Calculated properties

| Crystal | Space group | Case | Method | Remark | Highest-frequency Γ mode without LO–TO splitting [cm-1] | measured |
|---|---|---|---|---|---|---|
| AcMgSiBr | R-3m, #166 | same cell size and shape as MgAcGeBr | rVV10 | without LO-TO splitting | 304 | - |
| HgNb2Cl6 | C2/m, #12 | - | HSE06+D3(BJ) | without LO-TO splitting | 393 | - |
| KRbSb2S4 | C2, #5 | (001) biaxial strain, ε∥ = +1.6%, ε⊥ = 0 | DFT-PBEsol | without LO-TO splitting | 328 | - |
| Hg4Be2Se5Te | P3m1, #156 | - | DFT-r2SCAN | without LO-TO splitting | 525 | - |
| InCuSe2 | P3m1, #156 | - | PET-OMAD-S (machine-learned potential) | without LO-TO splitting | 226 | InCuSe2 (I-42d): highest zone-centre phonon 212 cm⁻¹ (unpolarised far-infrared reflectivity) |
| W3NbSe7Te | P3m1, #156 | - | rVV10 | without LO-TO splitting | 297 | - |
| InGaSe2I2 | Cm | -1.5% biaxial strain in the (010) plane | DFT (LDA) | without LO-TO splitting | 259 | - |
| AlCdSbSe | R3m, #160 | - | PET-OMAD-S (machine-learned potential) | without LO-TO splitting | 336 | - |
| Mg2ZnCd3Se3Te3 | Cm | - | DFT-r2SCAN | without LO-TO splitting | 242 | - |
| PdAg3N | Pm-3m | - | DFT-HSE06 | without LO-TO splitting | 565 | - |
| CsH2I | Pmmn, #59 | (001) biaxial strain, ε = +1.6% | DFT-PBEsol | without LO-TO splitting | 4067 | - |
| As4SiS8 | F-43m, #216 | pressure: 0.5 GPa | DFT-PBEsol | without LO-TO splitting | 469 | - |
| 1T-TiS2 | P-3m1, #164 | +2.25% shear, axes [11-20] and [1-100] | HSE06+D3(BJ) | without LO-TO splitting | 415 | - |
| MgTeO4 | I-4, #82 | - | MACE-MPA-0+D3(BJ) (machine-learned potential) | without LO-TO splitting | 806 | - |
| CdSnSe2 | P63mc, #186 | same cell size and shape as SnZnSe2 | rVV10 | without LO-TO splitting | 234 | - |
| Mo3V4Ti | P4/mmm, #123 | - | DFT-PBEsol | without LO-TO splitting | 285 | - |